Fe2CoZn (space group P4/mmm) (at the lattice parameters of Fe2CoAl) was studied in DFT-PBE, where its bulk modulus B_0 equals 167 GPa.
SnGeSTe (space group Cm) (uniaxial strain ∥ [010]: -3%, transverse dimensions constant) was studied in PBE0@PBE, where its theoretical smallest direct gap equals 1.244 eV.
Within GW (G0W0 from PBE), La2SSe2 (space group P-6m2) (under biaxial strain of -2.4% in the (10-10) plane) is found to have a theoretical VBM–CBM gap of 1.99 eV.
In2PAs (space group P213) was studied in DFT-PBEsol (remark: doubtful: it includes the strain energy of another functional's geometry), where its enthalpy of formation equals -0.09 eV atom⁻¹.
WMoS2Se2 (space group P-6m2) (uniaxial strain ∥ [1-100]: +1.5%, transverse dimensions constant) was studied in GW (G0W0 from PBE) (remark: doubtful), where its theoretical VBM–CBM gap equals 1.06 eV. Experiment gives WMoS2Se2 (alloy, P63/mmc) an optical gap of 1.74 eV (nanostructure, UV-Vis absorbance).
Within vdW-DF-cx, PbTiSb2 (space group R3m) (-3.6% strain applied along the [0001] axis) is found to have a total energy per atom referenced to zero strain of 1.289 meV/atom and a σ (uniaxial, tension positive) of -0.290 GPa.
MnFeCo3Ni3 (space group P-4m2) (at 3 GPa) was studied in MACE-MPA-0 (machine-learned potential), where its volume equals 11.2 Å^3/atom.
Nb7Cu6 (space group R-3m) was studied in DFT-PBEsol, where its ρ equals 8.987 g/cm³, its mean distance to the closest neighbouring atom equals 2.554 angstrom, its lattice parameter a equals 4.913 angstrom, its length of lattice vector c equals 27.36 angstrom and its mean bond length between the Cu site and its 12 nearest neighbours equals 2.699 angstrom.